First-principles data

With PBEsol, we obtain for Zr2TiZn (P4_2/mmc, no. 131) (remark: without LO-TO splitting) a highest optical phonon frequency at Γ of 265 cm^-1.
With PBEsol, we obtain for Y3AgZn3Si2 (P-62m, no. 189) (remark: without LO-TO splitting) a highest optical phonon frequency at Γ of 313 cm^-1.
Calculations on LaBiAl2O6 (Imm2, no. 44) (+1.5% uniaxial strain along [100]) with HSE06 (remark: without LO-TO splitting) yield a highest optical phonon frequency at Γ of 766 cm^-1.
Calculations on ordered Mg0.5Cd0.5Te (P-4m2, no. 115) (-1.5% biaxial strain in the (001) plane) with PBEsol (remark: without LO-TO splitting) yield a highest optical phonon frequency at Γ of 263 cm^-1.
In experiments on unstrained NiMoO4 (P2/c), the highest zone-centre phonon is 852 cm⁻¹ (polycrystal, 295 K, Raman spectroscopy). Calculations on wolframite-type NiMoO4 (+1% biaxial strain in the (010) plane) with MACE-MPA-0 (machine-learned potential) (remark: not the ground state; without LO-TO splitting) yield a highest optical phonon frequency at Γ of 789 cm^-1.
Calculations on Rb2CdF2Cl2 (I4/mmm, no. 139) (at 1.5 GPa) with HSE06 (remark: without LO-TO splitting) yield a highest optical phonon frequency at Γ of 323 cm^-1.
Calculations on Hf2Si (I4/mcm, no. 140) (+2% uniaxial strain along [110], other dimensions held) with HSE06 (remark: without LO-TO splitting) yield a highest optical phonon frequency at Γ of 339 cm^-1.
With PBEsol, we obtain for CsPdO6Br (P312, no. 149) (remark: without LO-TO splitting) a highest optical phonon frequency at Γ of 647 cm^-1.
Calculations on ScAlRh2 (Fm-3m) (on the lattice of ScZrRh2) with PBEsol (remark: without LO-TO splitting) yield a highest optical phonon frequency at Γ of 232 cm^-1.
With rVV10, we obtain for ordered PtS1.25Se0.75 (Pm, no. 6) (remark: without LO-TO splitting) a highest optical phonon frequency at Γ of 315 cm^-1.
With r2SCAN, we obtain for ordered Sn0.3Ge0.6Si0.1 (R3m, no. 160) (remark: without LO-TO splitting) a highest optical phonon frequency at Γ of 380 cm^-1.
Calculations on Pd2CuSn (I4/mmm, no. 139) (-1.5% biaxial strain in the (010) plane) with PBEsol (remark: without LO-TO splitting) yield a highest optical phonon frequency at Γ of 203 cm^-1.
Calculations on BaGa2PbO6 (R-3, no. 148) with HISS (remark: without LO-TO splitting) yield a highest optical phonon frequency at Γ of 603 cm^-1.
Calculations on Zr3Co (Cmcm, no. 63) (+2.25% shear strain between [010] and [001]) with PET-OMAD-S (machine-learned potential) (remark: without LO-TO splitting) yield a highest optical phonon frequency at Γ of 212 cm^-1.
Calculations on In2Si4O11 (P-1, no. 2) with HSE06+D3(BJ) (remark: without LO-TO splitting) yield a highest optical phonon frequency at Γ of 1088 cm^-1.
With r²SCAN+D3(BJ), we obtain for TaNb3Se2 (P4mm) (remark: without LO-TO splitting) a highest optical phonon frequency at Γ of 256 cm^-1.